Simulation summary

At the HSEsol level, alpha-strontium metasilicate (space group C2/c) shows a calculated widest gap in the density of states around E_F of 6.295 eV and a calculated E_gap (HOMO-LUMO) of 6.295 eV.
At the optB88-vdW level, neutral lithium in an interstitial position (Liᵢ) in Ge₂Si₃ (space group I4₁) (40-atom cell) shows a calculated widest gap in the density of states around E_F of 0.667 eV and a calculated E_gap (HOMO-LUMO) of 0.000 eV.
At the DFT-HSE06 level, rubidium hexatitanate (space group C2/m) shows a calculated widest gap in the density of states around E_F of 4.359 eV and a calculated E_gap (HOMO-LUMO) of 4.359 eV.
At the DFT-PBEsol level, Ge₉Si₇ (space group Cm) (remark: doubtful: it relaxed to a cell whose proportions differ from the given one's by over 8%) shows a calculated widest gap in the density of states around E_F of 0.410 eV and a calculated E_gap (HOMO-LUMO) of 0.410 eV.
According to WC, a neutral chlorine vacancy (VCl) in a sheet of TeAsCl (36-atom cell) has a calculated widest gap in the density of states around E_F of 1.325 eV and a calculated E_gap (HOMO-LUMO) of 0.036 eV.
At the r²SCAN+rVV10+SOC level, Mo2SSe2Te (space group P3m1) shows a calculated widest gap in the density of states around E_F of 0.538 eV and a calculated E_gap (HOMO-LUMO) of 0.538 eV.
According to DFT-HSE06, a neutral Ag-on-Cu antisite (site 2 of 2) in AgCu2BiF8 (space group I-4) (24-atom cell) (remark: doubtful) has a calculated widest gap in the density of states around E_F of 2.139 eV.
According to r²SCAN0, Be substituting for In in InGaZnO4 (space group R3m) (1 in 4) has a calculated widest gap in the density of states around E_F of 2.913 eV, a calculated E_gap (HOMO-LUMO) of 0.000 eV, a total spin moment per cell of 1 Bohr magnetons and a largest on-site spin moment of 0.276 Bohr magnetons. Measurements on undoped InGaZnO4 (phase not stated) find a band gap of 3.4 eV.
At the DFT (LDA) level, a neutral sulfur vacancy (VS) (next to 4 Cd) in Cd₅MgS₂Se₄ (space group R3) (24-atom cell) shows a calculated widest gap in the density of states around E_F of 1.223 eV and a calculated E_gap (HOMO-LUMO) of 1.223 eV.
At the DD-r²SCANH level, a neutral Rb-on-K antisite defect in Rb3KAu2Sb2 (space group Pm) (32 atoms/cell) shows a calculated widest gap in the density of states around E_F of 2.018 eV and a calculated E_gap (HOMO-LUMO) of 2.018 eV.
According to DFT-HSE06, Al₅GaP₅As (space group Pm) has a calculated widest gap in the density of states around E_F of 2.103 eV and a calculated E_gap (HOMO-LUMO) of 2.103 eV.
At the HSEsol level, a neutral lanthanum vacancy (VLa) in FeScLa₂O₆ (space group P1̄) (30-atom cell) (remark: not the ground state; doubtful) shows a calculated widest gap in the density of states around E_F of 1.402 eV.
At the DFT-HSE06 level, selenium incorporated on the phosphorus sublattice (SeP) (site 4 of 6) in AlB₂P₃ (space group P3m1) (1 in 18) shows a calculated widest gap in the density of states around E_F of 0.306 eV and a calculated E_gap (HOMO-LUMO) of 0.000 eV.
According to DFT (LDA), Cd5HgTe6 (space group R3) has a calculated widest gap in the density of states around E_F of 0.274 eV and a calculated E_gap (HOMO-LUMO) of 0.274 eV.
At the DFT-HSE06 level, neutral barium on the thallium site (BaTl) (site 2 of 2) in Tl₂SrBaI₆ (space group R3) (30-atom cell) shows a calculated widest gap in the density of states around E_F of 3.269 eV, a calculated E_gap (HOMO-LUMO) of 0.938 eV, a total spin moment per cell of 1 Bohr magnetons and a largest on-site spin moment of 0.364 Bohr magnetons.
According to HISS, neutral hydrogen in an interstitial position (Hᵢ) in Ni₂CoRb₂S₄ (space group Fmmm) (36-atom cell) has a calculated widest gap in the density of states around E_F of 2.725 eV, a calculated E_gap (HOMO-LUMO) of 2.725 eV, a total spin moment per cell of 3 Bohr magnetons and a largest on-site spin moment of 1.062 Bohr magnetons.
According to DFT-HSE06, a neutral arsenic vacancy (VAs) (site 1 of 6) in Al₂GaAs₃ (space group Pm) (24-atom cell) (remark: doubtful) has a calculated widest gap in the density of states around E_F of 0.325 eV, a total spin moment per cell of 0.000 Bohr magnetons and a largest on-site spin moment of 0.000 Bohr magnetons.
At the HSE06+D3(BJ) level, chlorine incorporated on the selenium sublattice (ClSe) (site 2 of 3) in ZrHfSSe₃ (space group P2/m) (1 in 12) shows a calculated widest gap in the density of states around E_F of 1.020 eV and a calculated E_gap (HOMO-LUMO) of 0.000 eV.
At the DFT-HSE06 level, beryllium incorporated on the silicon sublattice (BeSi) in magnesium orthosilicate (space group Fd3̄m) (1 in 4) shows a calculated widest gap in the density of states around E_F of 5.810 eV, a calculated E_gap (HOMO-LUMO) of 0.000 eV, a total spin moment per cell of 2 Bohr magnetons and a largest on-site spin moment of 0.393 Bohr magnetons. In the lab, undoped Mg2SiO4 (forsterite, Pnma) shows a band gap of 7.8 eV.
According to HISS, a neutral magnesium vacancy (VMg) (site 1 of 2) in Mg₂Ba₂Sb₃ (space group P1̄) (28-atom cell) (remark: doubtful: the moment doesn't fit the electron count, so bands are partly filled on this k-mesh) has a calculated widest gap in the density of states around E_F of 0.512 eV, a calculated E_gap (HOMO-LUMO) of 0.000 eV, a total spin moment per cell of 1 Bohr magnetons and a largest on-site spin moment of 0.224 Bohr magnetons.
According to DFT-HSE06, phosphorus incorporated on the nitrogen sublattice (PN) in Ag₃NO₃Se (space group R3c) (1 in 4) has a calculated widest gap in the density of states around E_F of 1.758 eV and a calculated E_gap (HOMO-LUMO) of 1.758 eV.
At the r²SCANh level, manganese incorporated on the lithium sublattice (MnLi) in layered lithium niobite (25% Mn) (remark: doubtful) shows a calculated widest gap in the density of states around E_F of 0.524 eV and a calculated E_gap (HOMO-LUMO) of 0.524 eV.
At the DFT-r2SCAN level, rhenium incorporated on the bismuth sublattice (ReBi) (site 1 of 2) in rhombohedral barium bismuthate (1 in 6) shows a calculated widest gap in the density of states around E_F of 1.241 eV and a calculated E_gap (HOMO-LUMO) of 1.241 eV.
According to DFT (LDA), Sn₂CN₂O (space group Pccn) has a calculated widest gap in the density of states around E_F of 1.215 eV and a calculated E_gap (HOMO-LUMO) of 1.215 eV.
According to M11-L, a neutral germanium vacancy (VGe) (site 2 of 2) in YGe₂TaO₈ (space group I4̄m2) (36-atom cell) has a calculated widest gap in the density of states around E_F of 2.445 eV and a calculated E_gap (HOMO-LUMO) of 2.445 eV.
According to DFT-HSE06, a neutral selenium vacancy (VSe) (site 2 of 3) in SnPb₅Se₆ (space group P3̄m1) (36-atom cell) (remark: doubtful) has a calculated widest gap in the density of states around E_F of 0.374 eV.
According to r²SCANh, neutral aluminum on the gallium site (AlGa) (site 1 of 2) in Al₅Ga₂InP₈ (space group Pm) (32-atom cell) has a calculated widest gap in the density of states around E_F of 2.401 eV and a calculated E_gap (HOMO-LUMO) of 2.401 eV.
According to DFT-HSE06, In₂Sc₃YN₆ (space group Pm) has a calculated widest gap in the density of states around E_F of 2.277 eV and a calculated E_gap (HOMO-LUMO) of 2.277 eV.
According to DD-PBE0, barium nitride hydride (space group R3m) has a calculated widest gap in the density of states around E_F of 2.351 eV and a calculated E_gap (HOMO-LUMO) of 2.351 eV.
According to DFT-HSE06, silver incorporated on the magnesium sublattice (AgMg) in pyrite-type magnesium peroxide (1 in 16) has a calculated widest gap in the density of states around E_F of 3.587 eV, a calculated E_gap (HOMO-LUMO) of 1.309 eV, a total spin moment per cell of 1 Bohr magnetons and a largest on-site spin moment of 0.478 Bohr magnetons. In experiments on MgO2 (Pa-3), the optical gap is 4.41 eV (nanostructure, UV-Vis absorption).
At the r²SCAN+D3(BJ)-ATM level, a neutral sulfur interstitial (Sᵢ) in Y₂MgS₄ (space group Cmc2₁) (42-atom cell) shows a calculated widest gap in the density of states around E_F of 1.771 eV and a calculated E_gap (HOMO-LUMO) of 1.771 eV. In the lab, undoped Y2MgS4 (phase not stated) shows a band gap of 2.38 eV (monoclinic).
At the mTASK level, Al₃In₂N₅ (space group R3m) shows a calculated widest gap in the density of states around E_F of 1.933 eV and a calculated E_gap (HOMO-LUMO) of 1.933 eV.